Simulation summary

HSE06+D3 gives C4H3FeO4P [#9] a lattice constant a of 11.81 Å, a lattice constant b of 6.889 Å, a lattice constant c of 9.273 Å, a density of 1.852 g/cm³, a mean distance to the nearest neighbour of 1.275 Å and a β of the conventional cell of 106.4 °. As measured, it has a = 11.736, b = 6.925, c = 9.335 Å (single crystal, 123 K, single-crystal X-ray diffraction, on the paper's own axes).

r²SCAN gives Ru3CoNiAl5 [#99] (at 4 gigapascals) a lattice constant a of 2.935 Å, a lattice constant c of 14.40 Å, a density of 7.444 g/cm³, a mean distance to the nearest neighbour of 2.514 Å, a shortest distance from Ru to its first shell of neighbours of 2.508 Å and a longest distance from Ru to its first shell of neighbours of 3.024 Å.

HSE gives Mg3Nb6O11 [#164] (biaxially strained by -2.25% in the (0001) plane) a lattice constant a of 5.888 Å, a lattice constant c of 7.567 Å, a density of 5.893 g/cm³, a mean distance to the nearest neighbour of 2.016 Å, a shortest distance from O to its first shell of neighbours of 1.954 Å and a longest distance from O to its first shell of neighbours of 2.193 Å. Experimentally, unstrained Mg3Nb6O11 (P-3m1) has a = 6.042, c = 7.468 Å (diffraction).

r2SCAN+D3(BJ) gives monoclinic CBr4 [C2/c] a lattice constant a of 21.02 Å, a lattice constant b of 11.87 Å, a lattice constant c of 20.70 Å, a density of 3.667 g/cm³, a mean distance to the nearest neighbour of 1.944 Å and a β of the conventional cell of 111.5 °. Experiment gives it a density of 3.42 g/cm³.